First-principles data

When NaIn(TeO3)2 (Pbca) is calculated with HSE06+D3, the volume is 14.5 Å³/atom. Experiment gives it a volume of 14.96 Å³/atom (298 K, diffraction).
We ran HSE06+D3 on rock-salt LiBr (Fm-3m) and found that its elastic constant C33 is 60.4 GPa, its elastic constant C44 is 23.9 GPa and its elastic constant C66 is 23.9 GPa. When it is measured, the C44 is 19.3 GPa (rocksalt).
We ran B3LYP on B1 SrSe and found that its static dielectric constant is 11.3. In the lab, it shows a static permittivity of 8.5.
When MnP-type RhGe is calculated with SCAN, the volume is 14.8 Å³/atom. Experiment gives it a volume of 15.01 Å³/atom (diffraction).